First-principles data

DFT (PBEsol) run on KRbSe₅ in Cm finished: theoretical band gap Eg = 0.58 eV
DFT (PBEsol) run on La5PSb4 in I4/mmm, +3.6% biaxial strain in the (001) plane finished: theoretical band gap Eg = 0.00 eV
PBEsol+DMFT run on FeRh₈ in I4/mmm, at 4 gigapascals finished: theoretical band gap Eg = 0.00 eV
revM11 run on NaCs₂SbO₄ in I4̄ finished: theoretical band gap Eg = 9.71 eV
optB88-vdW run on ordered Hf₀.₇₅Ti₀.₂₅RhAs in Pm finished: theoretical band gap Eg = 0.00 eV
hybrid DFT (HSE06) run on RuNiSmGe₂ in I4̄m2 finished: theoretical band gap Eg = 0.00 eV
hybrid DFT (HSE06) run on In₃CdZn₂Sr₃Ba₃ in Imm2 finished: theoretical band gap Eg = 0.00 eV
DFT (PBEsol) run on Hg₄PbSe₂Te₃ in C2/m finished: theoretical band gap Eg = 0.00 eV
DFT (r2SCAN) run on Ni₅Co in Amm2 finished: theoretical band gap Eg = 0.00 eV
DFT-LDA run on Cu4ZnCdSn2S8 in C2, -1% biaxial strain in the (001) plane finished: theoretical band gap Eg = 0.31 eV
PBEsol+DMFT run on NiCo₇ in Fm3̄m finished: theoretical band gap Eg = 0.00 eV
DFT-LDA run on Ga₅In₃N₅As₃ in Pmm2 finished: theoretical band gap Eg = 0.00 eV
HSEsol run on fergusonite TaLuO₄ in C2/c finished: theoretical band gap Eg = 5.57 eV
rev-vdW-DF2 run on α-GeSe in Pnma, +1.5% uniaxial strain along [010], other dimensions held finished: theoretical band gap Eg = 0.73 eV [experiment: unstrained GeSe (orthorhombic, Pnma): band gap 1.14 eV (single crystal)]
GW (G0W0 from HSE06) run on TiLi₂F₆ in P4₂/mnm, at 9 gigapascals finished: theoretical band gap Eg = 9.59 eV
DFT-LDA run on Y₂Ba₂O₅ in P2₁/c (remark: doubtful: the cell's symmetry or starting geometry may have kept it from a lower structure) finished: theoretical band gap Eg = 2.72 eV
DFT (r2SCAN) run on Ga₂Pt₂ScAl in P3̄m1, lattice parameters set to MgScPt₂Ga₂ values finished: theoretical band gap Eg = 0.00 eV
DFT (r2SCAN) run on MgHg2Zn2Te5 in F222 finished: theoretical band gap Eg = 0.72 eV
HSEsol run on C₂H₆Cl₂SO in P2₁ finished: theoretical band gap Eg = 3.82 eV
evGW0@r2SCAN run on AlPS₂Se₂ in P1 finished: theoretical band gap Eg = 3.15 eV
GW (G0W0 from r2SCAN) run on ordered LiTa₀.₅Nb₀.₅O₃ in R3 finished: theoretical band gap Eg = 5.28 eV
mBEEF run on W₃VO₈ in Immm finished: theoretical band gap Eg = 0.00 eV
r2SCAN+SOC run on Al₂Ga₂Y₃N₇ in R3m finished: theoretical band gap Eg = 0.85 eV
MS2 run on C10H4N2S2 in P-1, +1% biaxial strain in the (010) plane, other dimensions held finished: theoretical band gap Eg = 2.10 eV